Task: estimate the AK13 result for Ca3GeO5 in P-43m (lattice fixed to that of Sr3GeO5).
Answer: electron band mass 0.78 m_e

Q: What does rev-vdW-DF2 give for Ca2PbCl6 in P-31c?
A: The cell volume per atom is 28.6 Å3/atom.

Q: What does r2SCAN+SOC give for W3Se4 in P63/m?
A: The cell volume per atom is 20.6 Å3/atom.

Q: What does r2SCAN+SOC give for Ti2Se in P6_3/mmc (lattice fixed to that of Hf2Se)?
A: The calculated VBM–CBM gap is 0.00 eV.

Q: What does HSE06 give for CoFe2Zn in P4mm (remark: doubtful)?
A: The cell volume per atom is 12.7 Å3/atom.

Q: What does SevenNet-l3i5 (machine-learned potential) give for vanadium aluminum carbide MAX phase (ε_biax = +0.75% in the (10-10) plane)?
A: The strain-induced change in total energy is 1.056 meV per atom and the average in-plane stress (tensile positive) is 1.841 GPa.

Q: What does PBEsol give for NiWSe4 in P2/c (+1.5% uniaxial strain along [100])?
A: The density of states within about 0.4 eV of the Fermi energy is 0.625 states/eV per atom, the strain-induced change in total energy is 1.178 meV per atom and the stress along the uniaxial loading direction (positive for tension) is 1.359 GPa.

Task: estimate the MACE-MPA-0 (machine-learned potential) result for PuPt in R-3m (remark: not the ground state).
Answer: cell volume per atom 19.3 Å3/atom

Task: estimate the r2SCAN+D3(BJ) result for AgC4As3 in Ima2.
Answer: cell volume per atom 17.3 Å3/atom

Q: What does PBEsol+DMFT give for C12H12Br4CuN2 in P-1 (lattice fixed to that of C12H12Cl4CuN2)?
A: The largest persistent d-electron local moment in the paramagnet is 0.051 μ_B, the largest instantaneous d-shell moment m_inst is 0.353 μ_B and the QP mass enhancement is 1.015.

Task: estimate the HSE06 result for TiW2Al2 in P4/mbm.
Answer: density of states within about 0.2 eV of the Fermi energy 0.204 states/eV per atom, Voigt–Reuss–Hill shear modulus 128.6 GPa, Hill Young's modulus EH 317.5 GPa, second-order elastic constant C11 345.6 GPa, second-order elastic constant C12 123.4 GPa and second-order elastic constant C13 126.2 GPa

Q: What does MACE-MPA-0+D3(BJ) (machine-learned potential) give for Hf3SnS7Se in P3m1?
A: The second-order elastic constant C44 is 8.01 GPa and the Hill-averaged Poisson ratio is 0.216.

Q: What does LDA give for α-lithium nitride (ε_biax = -2% in the (0001) plane)?
A: The cell volume per atom is 10.4 Å3/atom.
When unstrained Li3N (P6/mmm) is measured, the volume is 11.36 Å³/atom (diffraction).

Task: estimate the LDA result for Ba2MnSe4 in Fmmm (remark: not the ground state).
Answer: density of states within about 0.4 eV of the Fermi energy 0.707 states/eV per atom and largest atomic spin magnetic moment 3.181 μ_B

Task: estimate the HSE06 result for VSn2PtTe8 in P-3m1.
Answer: calculated VBM–CBM gap 0.00 eV

Q: What does r2SCAN give for La2OS2 in P4/nmm (remark: doubtful: it includes the strain energy of another functional's geometry)?
A: The formation energy is -2.91 eV atom⁻¹.

Q: What does PBEsol give for NaMgSbCl6 in P312?
A: The electron band mass is 1.00 m_e.

Q: What does r2SCAN give for Cd4SnSiO8 in P2/m?
A: The unit-cell edge length a is 5.554 Å, the b-axis lattice constant is 3.076 Å, the length of lattice vector c is 9.760 Å, the D_calc is 7.218 g/cm3, the average nearest-neighbor distance ⟨dNN⟩ is 2.036 Å and the conventional unit cell angle β is 91.95 deg.

Q: What does mBJ give for SiGe5N8 in Pm (+5.4% shear strain between [001] and [010])?
A: The electron band mass is 0.33 m_e.

Q: What does PET-OMat-S+D3(BJ) (machine-learned potential) give for TlGa3Al3Sb7 in R3m?
A: The formation energy is -0.02 eV atom⁻¹.

Q: What does HSE06 give for pentaniobium trisilicide (Nb5Si3) in I4/mcm (ε_[100] = +1.5%, uniaxial)?
A: The calculated VBM–CBM gap is 0.00 eV.
Experimentally, unstrained Nb5Si3 (I4/mcm) has a band gap of 0 eV (metallic, no gap).

Q: What does r2SCAN give for chalcopyrite copper indium telluride?
A: The unit-cell edge length a is 6.233 Å, the length of lattice vector c is 12.48 Å, the D_calc is 5.938 g/cm3 and the average nearest-neighbor distance ⟨dNN⟩ is 2.645 Å.
Experimentally, it has a = 6.179, c = 12.36 Å and a density of 6.1 g/cm³ (chalcopyrite).

Q: What does SevenNet-0 (machine-learned potential) give for Zn7S3Te4 in R3m?
A: The Voigt–Reuss–Hill shear modulus is 14.59 GPa, the Hill Young's modulus EH is 39.88 GPa, the second-order elastic constant C11 is 71.04 GPa, the second-order elastic constant C12 is 39.65 GPa, the second-order elastic constant C13 is 34.56 GPa and the second-order elastic constant C33 is 91.19 GPa.

Q: What does SG4 give for ZnIn2GeAs4 in I-42m (lattice fixed to that of ZnIn2SnAs4)?
A: The bulk modulus K is 48 GPa.

Q: What does PET-MAD-S 1.6 (machine-learned potential) give for LaAgSbF in P4/nmm (ε_[001] = -3%, uniaxial)?
A: The cell volume per atom is 21.3 Å3/atom.

Q: What does LDA give for C10H8I2N2Pt in C2/c (at 1.5 GPa) (remark: doubtful)?
A: The reciprocal of the direction-averaged inverse hole effective mass is 2.489 m_e.

Q: What does r2SCAN give for Mn2Co3PtNi2 in Pmm2?
A: The density of states within about 0.2 eV of the Fermi energy is 0.577 states/eV per atom, the spin polarization near EF is -46.12 %, the Voigt–Reuss–Hill shear modulus is 64.34 GPa, the Hill Young's modulus EH is 172.8 GPa, the largest atomic spin magnetic moment is 3.689 μ_B and the Hill-averaged Poisson ratio is 0.343.

Task: estimate the r2SCAN result for Cu4AgAl5 in P4/mmm (+2.4% strain along [110], no Poisson relaxation).
Answer: average nearest-neighbor distance ⟨dNN⟩ 2.602 Å

Q: What does r2SCAN give for In2BiSe in P4/mmm?
A: The density of states within about 0.2 eV of the Fermi energy is 0.350 states/eV per atom and the mean magnitude of the group velocity on the Fermi surface is 9.565 10⁵ m/s.

Task: estimate the vdW-DF3-opt2 result for MgZnS2 in P-4m2 (ε_biax = -0.75% in the (001) plane) (remark: without LO-TO splitting).
Answer: ω_max(Γ) 353 cm^-1

Task: estimate the LDA result for Au7Li in I4/mmm.
Answer: density of states within about 0.2 eV of the Fermi energy 0.271 states/eV per atom

Q: What does SOGGA give for Ta4VPd in Amm2 (+2% uniaxial strain along [100])?
A: The density of states within about 0.2 eV of the Fermi energy is 0.939 states/eV per atom, the strain-induced change in total energy is 3.015 meV per atom and the stress along the uniaxial loading direction (positive for tension) is 2.962 GPa.